First-principles data

With GGA-PBEsol, we obtain for LiSc2AuO2Te2 (P-4m2) an atomic volume of 17.4 Å3/atom. Calculations on BaSr3SbBr5 (Imm2) with PET-OMat-S (machine-learned potential) yield an atomic volume of 38.7 Å3/atom. Calculations on K₂AgAs (Cmcm, No. 63) with r2SCAN+SOC yield a formation energy of -0.50 eV per atom. With GGA-PBEsol, we obtain for CaAu₃Si (I4mm, No. 107) an atomic volume of 19.7 Å3/atom. With r2SCAN+D3(BJ), we obtain for ZrSnBr8 (P2) (remark: doubtful) a hole effective mass m_h* harmonically averaged over directions of 1.484 m0. With HSE06+BSE, we obtain for tetragonal lanthanum vanadate (external pressure of 1.5 GPa) (remark: doubtful) an E_B of the lowest-lying direct exciton of 1.035 eV, an excitation energy of the lowest-lying bright excitonic state of 4.028 eV and an index of refraction at 589 nm (excitons included) of 2.112. With GGA-PBEsol, we obtain for Au₂AgCu (Cmmm, No. 65) (remark: without LO-TO splitting) an ω_max(Γ) of 206 cm⁻¹. Calculations on Mg₂CdHgZnS₅ (Cm, No. 8) with BLYP+D3(BJ) yield a formation energy of -1.24 eV per atom. With GW (G0W0@r2SCAN), we obtain for ZrTi₂Ni₃Si₃ (P3m1, No. 156) a computed direct band gap of 1.530 eV. Calculations on bismuth sulfide iodide (P2₁/m, No. 11) with DD-RSH-CAM yield a computed direct band gap of 2.726 eV. In the lab, BiSI (Pnma) shows a smallest direct gap of 1.63 eV (room-temperature photoluminescence peak). Calculations on IrBiP (P21/c) with PET-OMat-S (machine-learned potential) yield an atomic volume of 20.3 Å3/atom. With PET-OMat-S (machine-learned potential), we obtain for TiPdGe (P6̄2m, No. 189) (under uniaxial strain of +1% in the [112̄0] direction) an E_strain of 0.545 meV per atom and an axial stress under uniaxial loading (tensile positive) of 1.161 GPa. With HISS, we obtain for ScHgGaAl (Pmmm, No. 47) a bulk modulus K of 88 GPa. Calculations on CaAs₂S₄ (R3̄m, No. 166) with rev-vdW-DF2 yield a formation energy of -0.74 eV per atom. Calculations on MgSc₃Fe₂ (P4/mmm, No. 123) with r²SCAN (remark: doubtful: the cells may be in different spin or electronic states, so their differences needn't come from the stated change) yield an atomic volume of 17.8 Å3/atom. Calculations on Cu₂InGaSe₂S₂ (Fmm2, No. 42) (under uniaxial strain of -1.5% in the [010] direction) with r2SCAN+D3(BJ)-ATM yield a computed band gap of 0.41 eV. As measured, Cu2InGaSe2S2 (alloy, I-42d) has a band gap of 1.56 eV (nanostructure, 295 K, optical absorption). Calculations on Cu₂PbSeTe₂ (Cmc2₁, No. 36) with r²SCAN yield a mass density of 6.584 g/cm³, a mean nearest-neighbour distance of 2.519 angstrom, a lattice parameter a of 12.91 angstrom, a lattice parameter b of 7.330 angstrom, a lattice constant c of 7.128 angstrom and a mean bond length between the Pb site and its 4 nearest neighbours of 2.922 angstrom. Calculations on Hg₂ZnCd₃Se₆ (P1, No. 1) with GGA-PBEsol yield a bulk modulus K of 53 GPa. Calculations on Sr₂PtCu (R3m, No. 160) with SCAN+rVV10 yield an atomic volume of 31.1 Å3/atom. Calculations on Zn₈Al (I4/mmm, No. 139) with SevenNet-l3i5 (machine-learned potential) yield a softest optical mode frequency at q = 0 (negative if unstable) of 67.10 cm⁻¹. Calculations on Ti₅In (P4/mmm, No. 123) with rev-vdW-DF2 yield a DOS within ~0.2 eV of E_F of 1.395 states/eV per atom. Calculations on Ba₅Te₃SSe (Cm, No. 8) with r2SCAN+D3(BJ)-ATM yield a computed direct band gap of 2.288 eV. With MACE-MPA-0 (machine-learned potential), we obtain for HfSi2GeSe8 (Cmm2) a formation energy of -0.29 eV per atom. With WC, we obtain for Ni₂In₂Sb (P3̄m1, No. 164) a DOS within ~0.2 eV of E_F of 0.560 states/eV per atom. With GGA-PBEsol, we obtain for Ag3AuSe2 (R32) a C33 of 180.6 GPa, a C44 of 7.16 GPa, a ν_H of 0.425, a polycrystalline longitudinal sound velocity of 3.101 km s⁻¹, a polycrystalline transverse sound velocity of 1.122 km s⁻¹ and a Debye temperature derived from elastic moduli of 136.8 K. Calculations on MoTiSi₃C₅ (P3m1, No. 156) with LAK yield an atomic volume of 11.6 Å3/atom. With WC, we obtain for Mg2Zn2SnGeO8 (C2/m) a CBM effective mass of 0.24 m0. Calculations on MgCd₃O₄ (P4̄3m, No. 215) with HSE yield a computed band gap of 1.83 eV. Calculations on TiMoN (Imma, No. 74) with SevenNet-l3i5 (machine-learned potential) (remark: doubtful: it relaxed to a cell whose proportions differ from the given one's by over 8%) yield a Hill-averaged shear modulus G_H of 88.69 GPa, an isotropic Young's modulus in the Voigt–Reuss–Hill (VRH) scheme of 235.6 GPa, a ν_H of 0.328, a polycrystalline longitudinal sound velocity of 6.941 km s⁻¹, a polycrystalline transverse sound velocity of 3.511 km s⁻¹ and a Debye temperature derived from elastic moduli of 509.9 K. With r2SCAN+rVV10, we obtain for Sr4SeTe2S (Cmmm) a hole effective mass m_h* harmonically averaged over directions of 0.416 m0 and an enthalpy of mixing ΔH_mix from the Cmmm end members Sr₄SeTe₃ and Sr₄SeS₃ of 59.16 meV per atom. With DFT-LDA, we obtain for Zr₂TiNbGe₂ (P4̄m2, No. 115) a DOS within ~0.4 eV of E_F of 0.604 states/eV per atom. With GGA-PBEsol, we obtain for ZrPbO₄ (I4̄m2, No. 119) (remark: doubtful) a hole effective mass m_h* harmonically averaged over directions of 3.559 m0.